Computed values

compound	symmetry	case	functional	remark	result	experiment
spinel CdIn2O4	Fd-3m	-0.5% uniaxial strain along [001]	PBE0	-	volume per atom 13.8 Å3/atom	unstrained CdIn2O4 (Fd-3m): volume 13.75 Å³/atom (diffraction)
rhombohedral Tb2B	R-3m, no. 166	-	PBEsol	without LO-TO splitting	highest-frequency Γ mode without LO–TO splitting 365 cm-1	-
rhombohedral BiAlF6	R-3, no. 148	-	PBEsol+D3	doubtful: it relaxed to a cell whose proportions differ from the given one's by over 8%	θ_D from elastic constants 301.1 K	-
monoclinic C6N4	P2_1/c, no. 14	at 0.5 GPa	r²SCAN+D3(BJ)	without LO-TO splitting	highest-frequency Γ mode without LO–TO splitting 2336 cm-1	-